With HSE06+D3, we obtain for BiInS3 [R3m] a volumetric mass density of 5.728 g/cm3, an average nearest-neighbor distance ⟨dNN⟩ of 2.649 Å, a unit-cell parameter a of 3.896 Å, a lattice parameter c of 27.79 Å and an average distance from the S site to the atoms in its nearest-neighbour shell of 2.747 Å. Calculations on Pt5Si [P-62m] with PBEsol yield a volumetric mass density of 18.94 g/cm3, an average nearest-neighbor distance ⟨dNN⟩ of 2.731 Å, a unit-cell parameter a of 4.749 Å, a lattice parameter c of 4.506 Å and an average distance from the Pt site to its 12 nearest neighbors of 2.748 Å. Calculations on orthorhombic PbCu3InS4 [No. 40] with r²SCAN yield a volumetric mass density of 5.840 g/cm3, an average nearest-neighbor distance ⟨dNN⟩ of 2.395 Å, a unit-cell parameter a of 10.36 Å, a cell parameter along the b axis of 10.59 Å, a lattice parameter c of 6.646 Å and an average distance from the Pb site to its 16 nearest neighbors of 3.407 Å. With r²SCAN, we obtain for monoclinic Hf5VC6 [No. 12] a volumetric mass density of 11.84 g/cm3, an average nearest-neighbor distance ⟨dNN⟩ of 2.247 Å, a unit-cell parameter a of 5.586 Å, a cell parameter along the b axis of 9.679 Å, a lattice parameter c of 5.587 Å and a β angle of the conventional unit cell of 109.5 degrees. With r²SCAN+D3(BJ), we obtain for rhombohedral Tl2Ga2S3Se [No. 160] a volumetric mass density of 5.939 g/cm3, an average nearest-neighbor distance ⟨dNN⟩ of 2.495 Å, a unit-cell parameter a of 3.817 Å, a lattice parameter c of 48.09 Å and an average distance from the Tl site to its 4 nearest neighbors of 2.629 Å. Calculations on trigonal PbZnBiH [No. 156] with PBEsol yield a volumetric mass density of 9.559 g/cm3, an average nearest-neighbor distance ⟨dNN⟩ of 2.173 Å, a unit-cell parameter a of 4.472 Å, a lattice parameter c of 4.840 Å and an average distance from the Pb site to its 3 nearest neighbors of 2.582 Å. Calculations on hexagonal NbO [No. 187] with r²SCAN yield a volumetric mass density of 8.110 g/cm3, an average nearest-neighbor distance ⟨dNN⟩ of 2.291 Å, a unit-cell parameter a of 2.832 Å, a lattice parameter c of 3.211 Å and an average distance from the O site to its 6 nearest neighbors of 2.291 Å. Experimentally, NbO (Pm-3m) has a density of 7.3 g/cm³ (X-ray). With r²SCAN, we obtain for Hf5MoC6 [C2/m] a volumetric mass density of 12.22 g/cm3, an average nearest-neighbor distance ⟨dNN⟩ of 2.270 Å, a unit-cell parameter a of 5.606 Å, a cell parameter along the b axis of 9.713 Å, a lattice parameter c of 5.611 Å and a β angle of the conventional unit cell of 109.4 degrees. With PBEsol, we obtain for AlAs (under biaxial strain of -2% in the (001) plane) a volumetric mass density of 3.769 g/cm3, an average nearest-neighbor distance ⟨dNN⟩ of 2.444 Å, a shortest As–X distance (X in the first shell) of 2.444 Å, a longest As–X distance (X = first-shell neighbor) of 2.444 Å and a relative change in the (001) interplanar spacing of 1.975 %. As measured, unstrained AlAs (zincblende, F-43m) has a density of 3.76 g/cm³ (calculated from lattice parameter). Calculations on trigonal In2Al4N5Sb [No. 156] with r²SCAN yield a volumetric mass density of 5.093 g/cm3, an average nearest-neighbor distance ⟨dNN⟩ of 2.013 Å, a unit-cell parameter a of 3.235 Å, a lattice parameter c of 19.04 Å and an average distance from the N site to its 4 nearest neighbors of 1.991 Å. With r²SCAN, we obtain for Ti5Al3 [I4/mcm] a volumetric mass density of 3.956 g/cm3, an average nearest-neighbor distance ⟨dNN⟩ of 2.681 Å, a unit-cell parameter a of 10.40 Å, a lattice parameter c of 4.976 Å and an average distance from the Ti site to the atoms in its nearest-neighbour shell of 3.009 Å. With r²SCAN, we obtain for rhombohedral Co2In2SnSb [No. 160] a volumetric mass density of 8.423 g/cm3, an average nearest-neighbor distance ⟨dNN⟩ of 2.629 Å, a unit-cell parameter a of 4.327 Å, a lattice parameter c of 21.45 Å and an average distance from the Co site to its 8 nearest neighbors of 2.661 Å. Calculations on tetragonal NdBiTe [No. 129] with PBEsol (remark: doubtful: the run may have ended in a false, metastable or unconverged electronic or spin state) yield a volumetric mass density of 8.954 g/cm3, an average nearest-neighbor distance ⟨dNN⟩ of 3.163 Å, a unit-cell parameter a of 4.415 Å, a lattice parameter c of 9.149 Å and an average distance from the Nd site to its 9 nearest neighbors of 3.307 Å. Experiment gives it a = 4.425, c = 9.377 Å (ZrSiS-type tetragonal, 300 K, powder XRD). Calculations on rhombohedral MoCo5Al2 [No. 166] with r²SCAN (remark: doubtful) yield a volumetric mass density of 7.674 g/cm3, an average nearest-neighbor distance ⟨dNN⟩ of 2.459 Å, a unit-cell parameter a of 4.084 Å, a lattice parameter c of 19.98 Å and an average distance from the Mo site to its 8 nearest neighbors of 2.526 Å. Calculations on hexagonal MgPtGa [No. 189] with r²SCAN yield a volumetric mass density of 9.531 g/cm3, an average nearest-neighbor distance ⟨dNN⟩ of 2.631 Å, a unit-cell parameter a of 6.866 Å, a lattice parameter c of 3.702 Å and a minimum distance from Pt to any other atom of 2.563 Å. With HSE06, we obtain for trigonal InAlAs2 [No. 156] a volumetric mass density of 4.725 g/cm3, an average nearest-neighbor distance ⟨dNN⟩ of 2.525 Å, a unit-cell parameter a of 4.156 Å, a lattice parameter c of 20.56 Å and an average distance from the In site to its 4 nearest neighbors of 2.603 Å. Calculations on cubic Hf3SbN [No. 221] with r²SCAN yield a volumetric mass density of 12.67 g/cm3, an average nearest-neighbor distance ⟨dNN⟩ of 2.408 Å, a unit-cell parameter a of 4.447 Å and an average distance from the Sb site to its 12 nearest neighbors of 3.145 Å. With r²SCAN, we obtain for rhombohedral NaIrF6 [No. 166] a volumetric mass density of 5.168 g/cm3, an average nearest-neighbor distance ⟨dNN⟩ of 1.993 Å, a unit-cell parameter a of 7.233 Å, a lattice parameter c of 7.002 Å and an average distance from the Na site to its 12 nearest neighbors of 2.737 Å. Calculations on monoclinic Ti2NbVO8F2 [No. 8] with HSE06 yield a volumetric mass density of 3.197 g/cm3, an average nearest-neighbor distance ⟨dNN⟩ of 1.803 Å, a unit-cell parameter a of 8.891 Å, a cell parameter along the b axis of 6.704 Å, a lattice parameter c of 8.269 Å and a β angle of the conventional unit cell of 121.3 degrees. With r²SCAN, we obtain for orthorhombic CoFe3N4 [No. 38] a volumetric mass density of 6.289 g/cm3 and an average nearest-neighbor distance ⟨dNN⟩ of 1.809 Å. Calculations on tetragonal WZnSi2 [No. 119] with PBEsol yield a volumetric mass density of 9.211 g/cm3, an average nearest-neighbor distance ⟨dNN⟩ of 2.583 Å, a unit-cell parameter a of 3.653 Å, a lattice parameter c of 8.252 Å and an average distance from the Si site to its 12 nearest neighbors of 2.698 Å. Calculations on trigonal Mn6C [No. 162] with PBEsol yield a volumetric mass density of 8.305 g/cm3, an average nearest-neighbor distance ⟨dNN⟩ of 1.863 Å, a unit-cell parameter a of 4.413 Å, a lattice parameter c of 4.050 Å and an average distance from the Mn site to the atoms in its nearest-neighbour shell of 1.863 Å. With r²SCAN, we obtain for monoclinic GaBAs2 [No. 8] a volumetric mass density of 5.301 g/cm3, an average nearest-neighbor distance ⟨dNN⟩ of 2.191 Å, a unit-cell parameter a of 12.84 Å, a cell parameter along the b axis of 7.442 Å, a lattice parameter c of 6.393 Å and a β angle of the conventional unit cell of 109.0 degrees. Calculations on NbAs [Pnma] with r²SCAN yield a volumetric mass density of 7.715 g/cm3, an average nearest-neighbor distance ⟨dNN⟩ of 2.573 Å, a unit-cell parameter a of 6.298 Å, a cell parameter along the b axis of 3.538 Å, a lattice parameter c of 6.484 Å and an average distance from the Nb site to its 6 nearest neighbors of 2.674 Å. Experiment gives NbAs (tetragonal, I41md) a density of 7.93 g/cm³. Calculations on AgCSe3 [R-3c] with r²SCAN yield a volumetric mass density of 5.307 g/cm3, an average nearest-neighbor distance ⟨dNN⟩ of 2.027 Å, a unit-cell parameter a of 6.176 Å, a lattice parameter c of 20.27 Å and an average distance from the Se site to the atoms in its nearest-neighbour shell of 1.846 Å. Calculations on Mg2IrO4 [P2/m] with r²SCAN yield a volumetric mass density of 6.855 g/cm3, an average nearest-neighbor distance ⟨dNN⟩ of 2.001 Å, a unit-cell parameter a of 4.918 Å, a cell parameter along the b axis of 3.112 Å, a lattice parameter c of 5.034 Å and a β angle of the conventional unit cell of 106.6 degrees. With r²SCAN, we obtain for SiAl2C [R-3m] a volumetric mass density of 2.756 g/cm3, an average nearest-neighbor distance ⟨dNN⟩ of 2.141 Å, a unit-cell parameter a of 3.098 Å, a lattice parameter c of 20.46 Å and an average distance from the Si site to its 2 nearest neighbors of 2.395 Å. Calculations on monoclinic Sc4P2Se3 [No. 12] with HSE06 yield a volumetric mass density of 3.894 g/cm3, an average nearest-neighbor distance ⟨dNN⟩ of 2.576 Å, a unit-cell parameter a of 12.80 Å, a cell parameter along the b axis of 3.870 Å, a lattice parameter c of 9.671 Å and a β angle of the conventional unit cell of 121.6 degrees. With PBEsol, we obtain for rhombohedral Y6UO12 [No. 148] a volumetric mass density of 6.093 g/cm3, an average nearest-neighbor distance ⟨dNN⟩ of 2.158 Å, a unit-cell parameter a of 9.880 Å, a lattice parameter c of 9.319 Å and an average distance from the Y site to its 7 nearest neighbors of 2.342 Å. Calculations on orthorhombic CuPTe3 [No. 36] with PBEsol yield a volumetric mass density of 6.167 g/cm3, an average nearest-neighbor distance ⟨dNN⟩ of 2.619 Å, a unit-cell parameter a of 4.133 Å, a cell parameter along the b axis of 18.21 Å, a lattice parameter c of 6.830 Å and an average distance from the P site to its 6 nearest neighbors of 2.813 Å. With r²SCAN, we obtain for La4PTe3 [R-3m] a volumetric mass density of 6.186 g/cm3, an average nearest-neighbor distance ⟨dNN⟩ of 3.146 Å, a unit-cell parameter a of 4.457 Å, a lattice parameter c of 45.37 Å and a minimum distance from La to any other atom of 3.012 Å. Calculations on hexagonal CeZnCd [No. 189] with PBEsol yield a volumetric mass density of 8.073 g/cm3, an average nearest-neighbor distance ⟨dNN⟩ of 2.858 Å, a unit-cell parameter a of 7.086 Å, a lattice parameter c of 4.511 Å and an average distance from the Zn site to its 9 nearest neighbors of 2.949 Å.